Compound & Symmetry & System & Functional & Remark & Result & observed \\
\hline
Mg2Ga2Se5 & P-3m1 & on the lattice of Mg2Al2Se5 & r2SCAN+D3(BJ) & - & calculated direct gap Eg,dir 1.005 eV & - \\
Y2Hf2GeSi & No. 99 & - & DFT (PBEsol) & - & minimum optical phonon frequency ω_min at the Γ point (imaginary modes negative) 105.1 1/cm; phonon resistivity ρph perpendicular to c at T = 300 K 43.98 μΩ cm; phonon contribution to the c-axis resistivity at 300 K 147.1 μΩ cm; electron-phonon coupling parameter 0.393; average distance an electron travels between collisions at 300 K 3.496 nm & - \\
TiNb3S8 & C2/m & - & rVV10 & - & enthalpy of formation -1.22 eV/atom & - \\
BaIrF6 (barium hexafluoroiridate(IV)) & No. 166 & - & AM05 & - & cell volume per atom 14.9 Å³ per atom & BaIrF6 (R-3): volume 14.38 Å³/atom (293 K, diffraction) \\
In4As2PSb & No. 82 & (001) biaxial strain, ε = +1% & DFT (r2SCAN) & - & strain energy per atom 1.385 meV atom⁻¹; average in-plane normal stress (+ tensile, − compressive) 0.748 GPa & - \\
Mg2Si3 & No. 58 & - & rMS-RPBEl & - & enthalpy of formation 0.34 eV/atom & - \\
Ta3AlC & No. 63 & - & DFT (PBEsol) & - & DOS near EF (about ±0.2 eV) 0.370 states/eV per atom; modulus of rigidity (Hill average) 103.3 GPa; VRH-averaged elastic modulus E 267.5 GPa; Poisson's ratio (Hill) 0.295; aggregate compressional wave velocity VP 5.179 km/s; S-wave velocity of the polycrystalline material 2.793 km/s & - \\
Zr2NbTiSi4 & Pm & - & DFT (LDA) & doubtful: it includes the strain energy of another functional's geometry & enthalpy of formation -0.85 eV/atom & - \\
Sr2Ir3Ge & No. 166 & - & SevenNet-l3i5 (machine-learned potential) & - & C44 36.17 GPa; Poisson's ratio (Hill) 0.335; aggregate compressional wave velocity VP 3.888 km/s; S-wave velocity of the polycrystalline material 1.937 km/s; elastic-constant Debye temperature TD 240.3 K & - \\
MgBe7S5Se3 & No. 156 & - & r2SCAN+SOC & - & electron band mass 0.51 m₀ & - \\
In5P3S3 & No. 25 & - & PET-OMat-S (machine-learned potential) & - & bulk elastic modulus 35 GPa & - \\
Ta2WRu & Fm-3m & - & DFT (r2SCAN) & doubtful: two programs disagree under PBEsol & ρ(300 K) 7.8 μΩ cm & - \\
Sr3SnSe4 & No. 65 & - & PET-OMAD-S (machine-learned potential) & - & cell volume per atom 29.1 Å³ per atom & - \\
AlLaPt & No. 129 & - & DFT (PBEsol) & - & bulk elastic modulus 83 GPa & - \\
CaCu2SiS4 & I-42m & +1.6% uniaxial strain along [100] & r2SCAN+D3(BJ) & - & minimum optical phonon frequency ω_min at the Γ point (imaginary modes negative) 66.48 1/cm; mean high-frequency relative permittivity 6.301; directionally averaged long-wavelength refractive index 2.510 & - \\
La2Zn2AsSbO2 & No. 99 & (001) biaxial strain, ε = +2.4% & hybrid DFT (HSE06) & - & calculated direct gap Eg,dir 0.731 eV; strain energy per atom 10.77 meV atom⁻¹; average in-plane normal stress (+ tensile, − compressive) 3.405 GPa & - \\